Simulation summary

DFT-r2SCAN gives AgPbSeF (P4/nmm) a direction-averaged hole mass mh (harmonic mean) of 0.628 m_e.
DFT-PBEsol gives KNaSe (P4/nmm) a bulk modulus of 22 GPa.
DFT-PBEsol gives beta-tungsten a volume of 16.0 Å³ per atom. When W (Pm-3n) is measured, the volume is 16.42 Å³/atom (diffraction).
ωB97X gives Cs₅AuO₂Te (P4/mmm) (uniaxially strained by +0.75% along [001]) a theoretical smallest direct gap of 6.250 eV and a median of the energy distribution of optical transitions of 11.92 eV.
DFT (LDA) gives Ti₃W₃Al₂C₄ (P3m1) (uniaxially strained by +0.8% along [0001]) a D(E) averaged from about 0.4 eV below to about 0.4 eV above EF of 0.375 states/eV per atom, a strain energy of 0.748 meV per atom and an applied uniaxial stress (σ > 0 for tension) of 2.569 GPa.
PET-MAD-S 1.6 (machine-learned potential) gives ordered In₀.₂₅Ga₀.₇₅P₀.₂₅As₀.₇₅ (Pmm2) a volume of 23.4 Å³ per atom.
DFT-HSE06 predicts that CdAl₄As₂P₂S (Pm) (under biaxial strain of +0.75% in the (001) plane) has a volume of 22.5 Å³ per atom.
DFT (LDA) predicts that Y2Si2O7 (P21/m) (+2% biaxial strain in the (001) plane) has a theoretical Eg of 5.10 eV.
r2SCAN+rVV10 predicts that Mn₄AgC₂As (P6̄m2) has a net magnetization of 1.22 Bohr magnetons per atom.
Hartree-Fock gives CS₁₄ (R3̄m) (pressure: 1.5 GPa) a theoretical Eg of 10.06 eV.
DFT-HSE06 predicts that BaVAs₂O₈ (C2/m) (pressure: 10 GPa) has a largest local magnetic moment (spin contribution) of 0.976 μ_B.
DFT-PBEsol gives 2H-silver aluminum oxide (shear strain of +6.75% between the [0001] and [112̄0] directions) (remark: doubtful: two programs disagree under PBEsol) a direction-averaged hole mass mh (harmonic mean) of 3.259 m_e.